{"compound": "orthorhombic tridymite (SiO2)", "space_group": "C2221", "method": "DFT-r2SCAN", "cell volume per atom [Å³/atom]": 14.9, "measured": "volume = 15.08 Å³/atom (diffraction)"}
{"compound": "orthorhombic VTaTi2S8", "space_group": "No. 35", "method": "DFT-PBE", "near-Fermi-level density of states (DOS, window half-width ≈ 0.4 eV) [states/eV per atom]": 0.448, "spin polarization near the Fermi level [%]": 40.11, "largest local magnetic moment (spin contribution) [μ_B]": 0.995}
{"compound": "B2 nickel monoaluminide", "space_group": "No. 221", "system": "using the RuAl cell parameters", "method": "DFT-PBE", "near-Fermi-level density of states (DOS, window half-width ≈ 0.2 eV) [states/eV per atom]": 0.483, "largest local magnetic moment (spin contribution) [μ_B]": 0.000}
{"compound": "rock salt aluminum nitride", "method": "RPBE", "remark": "without LO-TO splitting", "highest optical phonon frequency at Γ [1/cm]": 441, "measured": "AlN (F-43m): highest zone-centre phonon = 646 cm⁻¹ (film, infrared spectroscopic ellipsometry)"}
{"compound": "hexagonal Zr3Si3N8", "space_group": "No. 174", "method": "DFT-r2SCAN", "remark": "doubtful: it includes the strain energy of another functional's geometry", "formation energy per atom [eV per atom]": -1.31}
{"compound": "trigonal Zn2CdMgO4", "space_group": "No. 156", "method": "HSE06@PBE", "calculated E_g^dir [eV]": 1.367}
{"compound": "orthorhombic Zn4W3Ti3", "space_group": "No. 38", "method": "DFT (LDA)", "calculated energy gap [eV]": 0.00}
{"compound": "cubic V4Mn3PbO12", "space_group": "No. 204", "method": "DFT-PBE", "near-Fermi-level density of states (DOS, window half-width ≈ 0.4 eV) [states/eV per atom]": 0.420, "spin polarization near the Fermi level [%]": 85.30, "largest local magnetic moment (spin contribution) [μ_B]": 3.923}
{"compound": "MgCdPb2O4", "space_group": "I4mm", "system": "+0.8% biaxial strain in the (001) plane", "method": "r2SCAN+rVV10", "lattice parameter a [Å]": 5.806, "unit-cell parameter c [Å]": 25.11, "mass density [g/cm^3]": 7.240, "average distance from each atom to its closest neighbor [Å]": 2.184, "d_min(Pb–first shell) [Å]": 2.339, "maximum first-shell bond length around lead [Å]": 2.353}
{"compound": "Mg4SiGe", "space_group": "P4/mmm", "system": "-3% uniaxial strain along [100]", "method": "r2SCAN+D3(BJ)", "remark": "doubtful: so small a gap may close between the k-points", "calculated energy gap [eV]": 0.09}
{"compound": "Pb2ZrSnO6", "space_group": "Pmm2", "method": "HSE06@PBE", "calculated energy gap [eV]": 3.42}
{"compound": "monoclinic W2VGe3Si3", "space_group": "No. 8", "system": "(001)-plane biaxial strain: -4.5%", "method": "DFT-PBEsol", "lattice parameter a [Å]": 11.98, "unit-cell parameter b [Å]": 3.089, "unit-cell parameter c [Å]": 7.921, "mass density [g/cm^3]": 10.30, "average distance from each atom to its closest neighbor [Å]": 2.491, "d_min(Ge–first shell) [Å]": 2.506}
{"compound": "trigonal Ge2S3Se", "space_group": "No. 156", "method": "rev-vdW-DF2", "cell volume per atom [Å³/atom]": 20.6}
{"compound": "orthorhombic Sr2OBr2", "space_group": "No. 65", "method": "DFT-r2SCAN", "formation energy per atom [eV per atom]": -2.58}
{"compound": "cubic OsCa2H6", "space_group": "No. 225", "system": "biaxially strained by +2% in the (110) plane, cell otherwise fixed", "method": "DFT-PBEsol", "strain-induced change in total energy [meV/atom]": 2.667, "avg. in-plane stress (+ = tension) [GPa]": 2.852}
{"compound": "Cd4S2SeTe", "space_group": "Cm", "system": "-2% biaxial strain in the (001) plane", "method": "DFT-r2SCAN", "cell volume per atom [Å³/atom]": 28.1}
{"compound": "fluorite-type PtGa2", "space_group": "Fm-3m", "system": "on the lattice of PtAl2", "method": "LAK", "near-Fermi-level density of states (DOS, window half-width ≈ 0.2 eV) [states/eV per atom]": 0.346, "average Fermi velocity [10⁵ m/s]": 11.52}
{"compound": "tetragonal RuMnTi2", "space_group": "No. 123", "method": "DFT-r2SCAN", "net spin moment [μB/atom]": 0.14}
{"compound": "orthorhombic NbRuO4", "space_group": "No. 65", "method": "MACE-MPA-0 (machine-learned potential)", "remark": "without LO-TO splitting", "highest optical phonon frequency at Γ [1/cm]": 608}
{"compound": "rhombohedral Cu4Ni", "space_group": "No. 166", "method": "MS2", "near-Fermi-level density of states (DOS, window half-width ≈ 0.2 eV) [states/eV per atom]": 0.472}
{"compound": "trigonal AlGaSb2", "space_group": "No. 156", "method": "MACE-MPA-0 (machine-learned potential)", "cell volume per atom [Å³/atom]": 29.9}
{"compound": "cubic Mo2WRu", "space_group": "No. 225", "method": "DFT-PBE", "formation energy per atom [eV per atom]": 0.19}
{"compound": "rhombohedral Al2YLuO6", "space_group": "No. 155", "system": "biaxially strained by +1.5% in the (10-10) plane, cell otherwise fixed", "method": "DFT-PBEsol", "remark": "doubtful: the cells may differ in a second way, such as a distortion that only some of them made, so their differences needn't come from the stated change", "average distance from each atom to its closest neighbor [Å]": 1.962, "d_min(Al–first shell) [Å]": 1.886, "maximum first-shell bond length around aluminum [Å]": 1.925}
{"compound": "Si2N2O", "space_group": "Cmc21", "system": "+2.4% biaxial strain in the (010) plane, other dimensions held", "method": "PET-OMAD-S (machine-learned potential)", "strain-induced change in total energy [meV/atom]": 15.14, "avg. in-plane stress (+ = tension) [GPa]": 8.422}